Crystal; Space group; Case; Method; Remark; Result; experimental value
orthorhombic Sn2Ge5C; Cmm2; -; PBEsol+D3; -; density of states within about 0.4 eV of the Fermi energy 0.185 states/eV per atom; -
rutile germanium dioxide; P42/mnm; -2.25% biaxial strain in the (110) plane; r2SCAN meta-GGA; -; εs 12.3; unstrained GeO2 (P42/mnm): static permittivity = 14.5 (single crystal, in the basal plane, infrared reflectance)
Mo2Sn2PtS10; P-3m1; -; r2SCAN+rVV10; without LO-TO splitting; highest optical phonon frequency at Γ 396 1/cm; -
monoclinic Tl2ZrCl4IBr; Cm; +4.5% biaxial strain in the (001) plane, other dimensions held; r2SCAN meta-GGA; -; "average nearest-neighbor distance ⟨dNN⟩ 2.736 Å; distance from chlorine to the closest atom in its first coordination shell 2.471 Å; first-shell Cl bond distance (max.) 2.477 Å"; -
monoclinic Cu2Ge4Sb5As; Cm; -; SevenNet-0 (machine-learned potential); without LO-TO splitting; highest optical phonon frequency at Γ 228 1/cm; -
Th4N4Br3Cl; I4mm; -; DFT (PBEsol); -; "longitudinal acoustic velocity (polycrystalline average) 3.795 km/s; polycrystalline shear wave velocity 2.202 km/s; elastic Debye temperature θD 267.5 K"; -
tetragonal TiGeTe; P4/nmm; -; HISS; -; V/N 18.8 Å³/atom; -
tetragonal CaSnS2; P4/mmm; on the lattice of CaSnSe2; DFT (PBEsol); -; lowest optical phonon frequency at Γ (imaginary shown as negative) -90.56 1/cm; -